First-principles data

SrSnO$_{3}$ (Imma) by DFT-PBEsol → volume 13.2 Å³ per atom; vs measured: SrSnO3 (Pnma): volume = 13.13 Å³/atom (diffraction)
FeCoB$_{2}$ (Pmn2$_{1}$) by DFT-PBE → volume 7.9 Å³ per atom
TiPt$_{2}$Se$_{6}$ (P-3m1), -2.4% isotropic strain within the (0001) plane by GFN1-xTB (tight binding) → volume 18.2 Å³ per atom
NaLiTa$_{2}$O$_{6}$ (R3) by MACE-MPA-0 (machine-learned potential) → volume 11.7 Å³ per atom